DFT results

r2SCAN gives Mg2BN2F (space group Imm2) a bulk modulus of 72 GPa.
r2SCAN predicts that Ir2Eu (space group P63/mmc) has a bulk modulus of 184 GPa.
r2SCAN+rVV10 gives gallium germanium telluride (space group R-3m) a bulk modulus of 32 GPa.
r2SCAN predicts that rock salt lanthanum mononitride has a bulk modulus of 132 GPa. As measured, it has a bulk modulus of 135.5 GPa (powder, high-pressure XRD).
r2SCAN gives Al2ZnGd2Li (space group C2/m) a bulk modulus of 61 GPa.
r2SCAN predicts that Sn4IrK (space group I4/mcm) has a bulk modulus of 35 GPa.
r2SCAN predicts that Os2ReLi (space group Fm-3m) has a bulk modulus of 302 GPa.
PBE predicts that TbNiIn (space group P-62m) has a bulk modulus of 86 GPa.
r2SCAN predicts that NiHf2P (space group P21/m) has a bulk modulus of 176 GPa.
r2SCAN gives Nb4CuN5 (space group P-6m2) (non-spin-polarized) a bulk modulus of 274 GPa.
r2SCAN+rVV10 gives LaCsTe2 (space group R-3m) a bulk modulus of 28 GPa.
r2SCAN predicts that LiKSe (space group P4/nmm) has a bulk modulus of 26 GPa.
PBE predicts that Pd2LuSi (space group Pnma) has a bulk modulus of 133 GPa.
PBE gives Ga3Ir3VTi2 (space group P63/mcm) a bulk modulus of 192 GPa.
r2SCAN gives AgEuAs (space group P63/mmc) a bulk modulus of 59 GPa.
PBE gives Ir3EuSi2 (space group Imma) a bulk modulus of 182 GPa.
r2SCAN gives LaCsS2 (space group R-3m) a bulk modulus of 39 GPa.
r2SCAN predicts that Al5MoBC3 (space group P3m1) (non-spin-polarized) has a bulk modulus of 178 GPa.
r2SCAN+rVV10 gives Mg3LuTlS5 (space group R3m) a bulk modulus of 58 GPa.
r2SCAN gives SnNi2Th2 (space group Cmmm) a bulk modulus of 100 GPa.
r2SCAN predicts that InRh2La2 (space group P4/mbm) has a bulk modulus of 86 GPa.
r2SCAN+rVV10 predicts that stannite HgCu2SiTe4 has a bulk modulus of 57 GPa.
r2SCAN gives Cd2EuBa (space group Fm-3m) a bulk modulus of 26 GPa.
r2SCAN predicts that CdCu2Zr (space group Fm-3m) has a bulk modulus of 127 GPa.